Calculated properties

Calculations on MoMnIrSi (space group Imm2) with GGA-PBEsol yield a cell volume per atom of 13.1 Å^3/atom.

With PET-OMAD-S (machine-learned potential), we obtain for YLuPAsO8 (space group I-4m2) (remark: without LO-TO splitting) a top zone-centre optical mode of 1003 cm⁻¹.

Calculations on K3Sc3TeSe5 (space group Cm) with r²SCAN yield a mean interatomic distance between selenium and its 3 nearest neighbouring atoms of 2.749 Å and a mean interatomic distance between tellurium and its 3 nearest neighbouring atoms of 2.934 Å.

Calculations on LiTiPtAl (space group F-43m) with GGA-PBEsol yield a theoretical band gap Eg of 1.01 eV.

Calculations on HfGaAl2 (space group P4/mmm) with optB88-vdW yield an electronic density of states near the Fermi level (within about 0.2 eV) of 0.458 states/eV per atom.

Calculations on Ba3ZnO (space group Pm-3m) with r²SCAN-L yield a cell volume per atom of 32.3 Å^3/atom.

With WC, we obtain for Ba2SeH2 (space group I4/mmm) an elastic stiffness coefficient c13 of 22.65 GPa, an elastic stiffness coefficient c33 of 62.41 GPa, an elastic stiffness coefficient c44 of 15.14 GPa, a ν_VRH of 0.289, a polycrystalline P-wave velocity of 3.536 km s⁻¹ and an isotropic aggregate VS of 1.926 km s⁻¹.

With LDA, we obtain for ScHfZnCd (space group P4mm) (on the lattice of ScHfZnIn) an electronic density of states near the Fermi level (within about 0.2 eV) of 0.820 states/eV per atom and an average Fermi velocity of 3.110 10⁵ m/s.

With r²SCAN, we obtain for Cs2OsO2Br4 (space group C2/m) a hole effective mass (harmonic mean over directions) of 2.792 mₑ.

With HSE12s, we obtain for tetragonal YNbO4 a theoretical min. direct gap of 5.894 eV. Experimentally, YNbO4 (monoclinic fergusonite, C2/c) has a band gap of 4.55 eV (powder, UV-vis diffuse reflectance).

Calculations on SnGe3 (space group I-42d) with GGA-PBEsol yield a min. optical phonon freq. at Γ (imag. as negative) of 56.83 cm⁻¹.

Calculations on WNi4 (space group I4/m) (+1% uniaxial strain along [100]) with GGA-PBEsol yield a theoretical band gap Eg of 0.00 eV.